rev-vdW-DF2 predicts that 1T-PtS2 (P-3m1) (on the lattice of PtSe2) (remark: without LO-TO splitting) has a top optical phonon of 303 cm⁻¹. When PtS2 (P-3m1) is measured, the highest zone-centre phonon is 343 cm⁻¹ (film, Raman).
PBEsol predicts that AlMo (Cmmm) (+3% uniaxial strain along [100]) (remark: without LO-TO splitting) has a top optical phonon of 358 cm⁻¹.
PBEsol gives cubic SrTiO3 (Pm-3m) (+3% biaxial strain in the (001) plane) (remark: without LO-TO splitting) a top optical phonon of 534 cm⁻¹. When unstrained SrTiO3 (cubic perovskite, Pm-3m) is measured, the highest zone-centre phonon is 546.1 cm⁻¹ (single crystal, 300 K, FTIR reflectivity).
CHGNet 0.3.0 (machine-learned potential) predicts that an isolated sheet of Bi₂Se₂Te (remark: without LO-TO splitting) has a top optical phonon of 104 cm⁻¹.
PBEsol predicts that rutile tin dioxide (P4₂/mnm) (+2% biaxial strain in the (001) plane, other dimensions held) (remark: without LO-TO splitting) has a top optical phonon of 689 cm⁻¹. As measured, unstrained SnO2 (P42/mnm) has a highest zone-centre phonon of 781 cm⁻¹ (Raman).
PBE predicts that In₄S₃Se₃ (R32) (-3.6% biaxial strain in the (10-10) plane) (remark: without LO-TO splitting) has a top optical phonon of 290 cm⁻¹.
PBEsol predicts that Al₃ScN₄ (Pm3̄m) (remark: without LO-TO splitting) has a top optical phonon of 705 cm⁻¹.
PBE gives CsTlCl2 (P-3m1) (on the lattice of CsTlBr2) (remark: without LO-TO splitting) a top optical phonon of 118 cm⁻¹.
MACE-MPA-0 (machine-learned potential) gives Mo₂NbTaP₄ (Pmm2) (remark: without LO-TO splitting) a top optical phonon of 281 cm⁻¹.
PBE predicts that Sn₂GeSiO₈ (Cmm2) (+3% biaxial strain in the (010) plane, other dimensions held) (remark: without LO-TO splitting) has a top optical phonon of 738 cm⁻¹.
MACE-MPA-0 (machine-learned potential) predicts that ZnInCdPd (P4mm) (remark: without LO-TO splitting) has a top optical phonon of 168 cm⁻¹.
SevenNet-0 (machine-learned potential) gives InGaAl2O6 (Cm) (-1% biaxial strain in the (010) plane) (remark: without LO-TO splitting) a top optical phonon of 780 cm⁻¹.
PBE gives Ge₂HfTiO₆ (Pmm2) (remark: without LO-TO splitting) a top optical phonon of 808 cm⁻¹.
MACE-MPA-0 (machine-learned potential) predicts that rock-salt CsBr (Fm-3m) (-1.5% biaxial strain in the (001) plane) (remark: without LO-TO splitting) has a top optical phonon of 82 cm⁻¹. Measurements on unstrained CsBr (Pm-3m) find a highest zone-centre phonon of 76.39 cm⁻¹ (measured phonon dispersion).
PET-OMat-S (machine-learned potential) gives LaMnAu2 (P4/mmm) (remark: without LO-TO splitting) a top optical phonon of 146 cm⁻¹.
LDA predicts that Sn₄Ge₂Se₃Te₃ (P2/m) (remark: without LO-TO splitting) has a top optical phonon of 174 cm⁻¹.
PBE+D3 predicts that calcite-type sodium nitrate (-3% biaxial strain in the (0001) plane) (remark: without LO-TO splitting) has a top optical phonon of 1350 cm⁻¹. Experimentally, NaNO3 (R-3c) has a highest zone-centre phonon of 1384 cm⁻¹ (powder, film, micro-Raman).
r2SCAN predicts that ZnAgPt₂ (P4/mmm) (remark: without LO-TO splitting) has a top optical phonon of 214 cm⁻¹.
PET-OMat-S (machine-learned potential) gives Si₃C₂Ge (P6₃mc) (remark: without LO-TO splitting) a top optical phonon of 836 cm⁻¹.
PBE+D3(BJ) predicts that α-cesium tin bromide (+2% uniaxial strain along [110], other dimensions held) (remark: without LO-TO splitting) has a top optical phonon of 51 cm⁻¹.
PET-OMAD-S (machine-learned potential) gives antifluorite potassium oxide (Fm3̄m) (+1.6% uniaxial strain along [111]) (remark: without LO-TO splitting) a top optical phonon of 199 cm⁻¹.
PET-OMat-S (machine-learned potential) gives ZnCuS₂ (P4̄m2) (remark: without LO-TO splitting) a top optical phonon of 300 cm⁻¹.
PBEsol predicts that aluminum tantalate (Cmmm) (remark: without LO-TO splitting) has a top optical phonon of 841 cm⁻¹.
PET-OMat-S (machine-learned potential) gives lithium aluminum disulfide (R3m) (remark: without LO-TO splitting) a top optical phonon of 557 cm⁻¹.